Simulation summary

WSiC2 (space group R3m, no. 160) by PBEsol → basal-plane ρλ 13.48 10⁻¹⁶ Ω m², bulk resistivity × MFP, c direction 22.67 10⁻¹⁶ Ω m²
epsilon-TiH2 by PBEsol → basal-plane ρλ 15.62 10⁻¹⁶ Ω m², bulk resistivity × MFP, c direction 14.13 10⁻¹⁶ Ω m²
ZrTaSi2 (space group R-3m, no. 166) by PBE → basal-plane ρλ 12.87 10⁻¹⁶ Ω m², bulk resistivity × MFP, c direction 13.07 10⁻¹⁶ Ω m²
Ru3Rh (space group R-3m, no. 166) by PBEsol → basal-plane ρλ 3.693 10⁻¹⁶ Ω m², bulk resistivity × MFP, c direction 5.205 10⁻¹⁶ Ω m²
ordered In0.5Ga0.5P (space group R-3m, no. 166) by PBEsol → basal-plane ρλ 8.380 10⁻¹⁶ Ω m², bulk resistivity × MFP, c direction 8.925 10⁻¹⁶ Ω m²
TiAl (space group I41/amd) by PBE → basal-plane ρλ 26.59 10⁻¹⁶ Ω m², bulk resistivity × MFP, c direction 18.45 10⁻¹⁶ Ω m²
Ta2AsP (space group P-6m2) by PBEsol → basal-plane ρλ 69.87 10⁻¹⁶ Ω m², bulk resistivity × MFP, c direction 40.04 10⁻¹⁶ Ω m², νH 0.243, polycrystalline longitudinal sound velocity 5.553 km/s, polycrystalline transverse sound velocity 3.234 km/s, ΘD (elastic) 421.6 K
NiCu2Zn (space group P4/mmm, no. 123), under an applied pressure of 6 GPa by PBEsol → basal-plane ρλ 9.282 10⁻¹⁶ Ω m², bulk resistivity × MFP, c direction 17.77 10⁻¹⁶ Ω m²
LuAg2 (space group I4/mmm, no. 139), using the ScAg2 cell parameters by PBEsol → basal-plane ρλ 14.11 10⁻¹⁶ Ω m², bulk resistivity × MFP, c direction 17.36 10⁻¹⁶ Ω m²
PtCoSi2 (space group P4/mmm) by PBEsol → basal-plane ρλ 6.808 10⁻¹⁶ Ω m², bulk resistivity × MFP, c direction 7.392 10⁻¹⁶ Ω m²
CdI2-type TiTe2, using the HfTe2 cell parameters by PBE+D3(BJ) → basal-plane ρλ 25.36 10⁻¹⁶ Ω m²
ordered Zr0.5Ti0.5C (space group P4/mmm, no. 123) by PBEsol → basal-plane ρλ 27.52 10⁻¹⁶ Ω m², bulk resistivity × MFP, c direction 24.68 10⁻¹⁶ Ω m²
ZrVC2 (space group R-3m), on the lattice of ZrTaC2 by PBEsol → basal-plane ρλ 13.37 10⁻¹⁶ Ω m², bulk resistivity × MFP, c direction 9.745 10⁻¹⁶ Ω m²
gamma-MoC by LAK → basal-plane ρλ 17.27 10⁻¹⁶ Ω m², bulk resistivity × MFP, c direction 22.46 10⁻¹⁶ Ω m²
alpha-Ti by PBE → basal-plane ρλ 12.75 10⁻¹⁶ Ω m², bulk resistivity × MFP, c direction 10.23 10⁻¹⁶ Ω m², νH 0.321, polycrystalline longitudinal sound velocity 6.121 km/s, polycrystalline transverse sound velocity 3.145 km/s, ΘD (elastic) 405.1 K; vs measured: Poisson's ratio 0.34 (>99% pure), longitudinal speed of sound 6.07 km/s (polycrystal, 295 K), transverse speed of sound 3.19 km/s (polycrystal), Debye temperature 420 K (hcp, determined near 4 K)
InCu2Sb (space group P-6m2, no. 187) by PBE → basal-plane ρλ 9.889 10⁻¹⁶ Ω m², bulk resistivity × MFP, c direction 14.46 10⁻¹⁶ Ω m²
VNbC2 (space group P-6m2, no. 187) by PBEsol → basal-plane ρλ 10.64 10⁻¹⁶ Ω m², bulk resistivity × MFP, c direction 5.659 10⁻¹⁶ Ω m²
ZrTiC (space group R3m, no. 160) by PBE → basal-plane ρλ 12.60 10⁻¹⁶ Ω m², bulk resistivity × MFP, c direction 22.04 10⁻¹⁶ Ω m²
WNiCuAl (space group P4mm), on the lattice of TiNiCuAl by PBE → basal-plane ρλ 8.453 10⁻¹⁶ Ω m², bulk resistivity × MFP, c direction 12.40 10⁻¹⁶ Ω m²
NiAl (space group P4/nmm, no. 129) by PBEsol → basal-plane ρλ 7.216 10⁻¹⁶ Ω m², bulk resistivity × MFP, c direction 10.06 10⁻¹⁶ Ω m²
Ti2AgAl (space group P4/mmm, no. 123) by PBE → basal-plane ρλ 7.271 10⁻¹⁶ Ω m², bulk resistivity × MFP, c direction 16.86 10⁻¹⁶ Ω m²
LaGa2 (space group P6/mmm, no. 191) by PBE → basal-plane ρλ 16.05 10⁻¹⁶ Ω m², bulk resistivity × MFP, c direction 21.33 10⁻¹⁶ Ω m²
RuRhAl2 (space group P4/mmm, no. 123) by PBE → basal-plane ρλ 11.19 10⁻¹⁶ Ω m², bulk resistivity × MFP, c direction 11.22 10⁻¹⁶ Ω m²
HfAu2 (space group I4/mmm, no. 139) by PBEsol → basal-plane ρλ 19.60 10⁻¹⁶ Ω m², bulk resistivity × MFP, c direction 30.00 10⁻¹⁶ Ω m²